CoPtNi₂Si₄ (cobalt platinum nickel silicide) [Pm, monoclinic] was studied in optB88-vdW (remark: doubtful: it includes the strain energy of another functional's geometry), where its formation energy per atom equals -0.48 eV per atom.
Hf₃ZrN₄ (hafnium zirconium nitride) [Imm2, orthorhombic] (+2% axial strain in the [010] direction) was studied in r2SCAN meta-GGA, where its average volume per atom equals 11.8 Å3/atom.
Within revTPSS, TaMnP [P4/nmm] is found to have a magnetic moment of 0.55 μB per atom.
Within DFT-LDA, Sn₅Ge₃O₈ [Cm, monoclinic] (remark: doubtful: it includes the strain energy of another functional's geometry) is found to have a formation energy per atom of -1.36 eV per atom.
Within PET-MAD-S 1.6 (machine-learned potential), GaAlBN₃ [P3m1, trigonal] (at a pressure of 4 GPa) is found to have an average volume per atom of 9.1 Å3/atom.
SnSi₉ (tin silicide) [R3m, rhombohedral] was studied in DFT (PBEsol) (remark: doubtful: it includes the strain energy of another functional's geometry), where its formation energy per atom equals 0.07 eV per atom.
Within DFT (PBE), intermetallic Cu₃Bi [Fm3̄m, cubic] is found to have a lowest ω_opt(Γ) (< 0 if imaginary) of 58.44 1/cm.
Pb2SSe [C2/m] was studied in MACE-MPA-0 (machine-learned potential), where its modulus of rigidity (Hill average) equals 22.90 GPa, its Hill-averaged Young's modulus equals 58.96 GPa, its νH equals 0.287, its longitudinal acoustic velocity (polycrystalline average) equals 3.181 km/s, its polycrystalline shear wave velocity equals 1.737 km/s and its Debye temperature (elastic) equals 188.3 K.
Al4P3Sb [Amm2] was studied in PBE+D3 (remark: doubtful: it includes the strain energy of another functional's geometry), where its formation energy per atom equals -0.46 eV per atom.
Within DFT (PBE), Sn₂SSe [R3̄m, rhombohedral] is found to have an average volume per atom of 26.4 Å3/atom.
Within PET-OMAD-S (machine-learned potential), intermetallic LiPt₂ [Fd3̄m, cubic] (remark: without LO-TO splitting) is found to have a highest phonon wavenumber at q = 0 (without LO–TO splitting) of 283 1/cm.
SnHgSeTe [Pmm2, orthorhombic] (-1% axial strain in the [001] direction) was studied in PW91, where its mean density of states in a window of roughly ±0.2 eV centred on EF equals 0.199 states/eV per atom and its average Fermi velocity equals 6.719 10⁵ m/s.
Within DFT (PBE), GeSiO₄ [Cmmm, orthorhombic] (+3% shear, axes [001] and [010]) is found to have a static k value of 13.5.
A free-standing 2D crystal of MoSTe (+1.5% in-plane biaxial strain) was studied in HSE06@PBE, where its calculated Eg equals 1.51 eV.
Measurements on unstrained YAlO3 (P63/mmc) find a volume of 12.34 Å³/atom (diffraction). hexagonal yttrium orthoaluminate [P6₃/mmc, hexagonal] ((112̄0) biaxial strain, ε = +3%) was studied in DFT (PBE), where its average volume per atom equals 12.4 Å3/atom.
Within SevenNet-l3i5 (machine-learned potential), NbMoCN [P3m1, trigonal] (+1% axial strain in the [11̄00] direction) is found to have an average volume per atom of 11.1 Å3/atom.
Within DFT (PBEsol), La₂PbHfO₆ (lanthanum lead hafnium oxide) [R3̄, rhombohedral] (at a pressure of 3 GPa) is found to have an average volume per atom of 15.5 Å3/atom.
Within PBE+D3(BJ), GaBNP [P-6m2] (+2.4% uniaxial strain along [11-20]) is found to have an average volume per atom of 15.1 Å3/atom.
A free-standing 2D crystal of GST124 was studied in WC (remark: doubtful), where its E_vac − E_VBM equals 5.05 eV.
MgHgZn₄S₆ (magnesium mercury zinc sulfide) [R3m, rhombohedral] was studied in DFT-LDA, where its formation energy per atom equals -0.86 eV per atom.
A free-standing 2D crystal of rubidium iodide was studied in DFT (PBEsol), where its calculated minimum direct band gap equals 4.010 eV.
LiMg2Ag [Fm-3m] was studied in DFT (PBE), where its crystal density equals 3.643 g/cc, its average nearest-neighbor distance equals 2.892 Å, its a equals 6.679 Å and its avg. NN distance at the Ag site (8 neighbors) equals 2.892 Å.
Cd₂ZnS₂Se [Imm2, orthorhombic] (-3.6% axial strain in the [010] direction) was studied in revPBE, where its calculated minimum direct band gap equals 1.192 eV.
Within rVV10, AsBi₃ [Cm, monoclinic] is found to have an average volume per atom of 33.2 Å3/atom.
B2 CuZr ([110] axis strained by +1%, remaining dimensions unchanged) was studied in r2SCAN meta-GGA, where its mean density of states in a window of roughly ±0.2 eV centred on EF equals 1.402 states/eV per atom, its average Fermi velocity equals 2.874 10⁵ m/s, its strain-induced change in total energy equals 0.804 meV atom⁻¹ and its uniaxial stress σ (positive in tension) equals 1.618 GPa.
Within BLYP, Y2PtZn [P4/mmm] (-0.5% biaxial strain in the (001) plane) is found to have an average volume per atom of 22.6 Å3/atom.
CrCoBr4 [Cmmm] was studied in r2SCAN meta-GGA, where its magnetic moment equals 0.17 μB per atom.
InAlAsP [Pm, monoclinic] was studied in DFT (PBE), where its average volume per atom equals 24.8 Å3/atom.
SrPbTi₂O₆ (strontium lead titanium oxide) [Pmm2, orthorhombic] (+4.5% shear, axes [001] and [100]) was studied in r2SCAN meta-GGA, where its strain-induced change in total energy equals 5.967 meV atom⁻¹ and its shear stress component equals 3.532 GPa.
AgFeMnO₄ (silver iron manganese oxide) [Imma, orthorhombic] was studied in DFT (PBE) (remark: not the ground state), where its mean density of states in a window of roughly ±0.4 eV centred on EF equals 0.513 states/eV per atom, its spin polarization near the Fermi level equals -10.08 % and its max. atomic spin moment ms equals 3.594 μ_B.
zirconium monosilicide [P6₃/mmc, hexagonal] ((0001) biaxial strain, ε = -1.6%) was studied in r2SCAN meta-GGA (remark: doubtful: the k-mesh, or the interpolation on it, may be too coarse), where its mean density of states in a window of roughly ±0.2 eV centred on EF equals 0.329 states/eV per atom and its average Fermi velocity equals 4.627 10⁵ m/s.
Within DFT (PBE), In₂GaAlAs₄ (indium gallium aluminum arsenide) [Pmm2, orthorhombic] (biaxially strained by -2.4% in the (100) plane, cell otherwise fixed) is found to have a calculated Eg of 0.67 eV.